Calculated properties

BN (Fmm2), biaxially strained by -2.4% in the (010) plane by rev-vdW-DF2 => theoretical band gap 3.48 eV; vs expt.: unstrained BN (hexagonal (h-BN), P63/mmc): band gap 5.8 eV (reflection)
1T-S$_{2}$Ta, under 2 GPa by PBE+D3(BJ) (remark: without LO-TO splitting) => highest zone-center phonon frequency 386 cm-1; vs expt.: S2Ta (2H, P63/mmc) at ambient pressure: highest zone-centre phonon 400 cm⁻¹ (Raman spectroscopy)
Pd3GaBiS2 (R-3m), +3% biaxial strain in the (10-10) plane by DFT-PBE => lattice constant c 14.97 Å, density 7.864 g/cm³, mean distance to the nearest neighbour 2.531 Å, shortest distance from Bi to its first shell of neighbours 2.949 Å, longest distance from Bi to its first shell of neighbours 3.006 Å, strain normal to the (10-10) plane -3.018 %
InO$_{3}$Sc (R32) by MACE-MPA-0 (machine-learned potential) => bulk modulus 160 GPa
ordered Mg$_{0.5}$Hg$_{0.5}$Te (R3m) by DFT-PBEsol => volume 34.0 Å³/atom
ClNa$_{2}$O$_{8}$P (P3), -3% axial strain in the [0001] direction by DFT-PBEsol => mean transverse strain 2.067 %
O$_{6}$PbSnSr$_{2}$ (I4/m) by SevenNet-0 (machine-learned potential) => volume 14.6 Å³/atom
AuBe5-type Cu$_{5}$Zr by EAM (force field) => volume 12.9 Å³/atom
CMoNTi (P3m1), +0.5% axial strain in the [0001] direction by DFT-PBE => density of states within about 0.2 eV of the Fermi level 0.896 states/eV per atom, mean Fermi velocity 2.576 10⁵ m/s, energy relative to the unstrained cell 0.349 meV/atom, uniaxial stress, positive in tension 1.921 GPa
ordered CdSn$_{0.5}$Ge$_{0.5}$As$_{2}$ (Aem2) by DFT-r2SCAN => density 5.488 g/cm³, mean distance to the nearest neighbour 2.521 Å, lattice constant a 8.534 Å, lattice constant b 8.511 Å, lattice constant c 11.93 Å
rutile GeO$_{2}$ by DFT-PBE => volume 9.7 Å³/atom; vs expt.: volume 9.22 Å³/atom (diffraction)
Bi$_{2}$O$_{6}$SiZn (R3) by DFT-PBEsol => lowest optical phonon at the zone centre (negative if imaginary) 91.10 cm⁻¹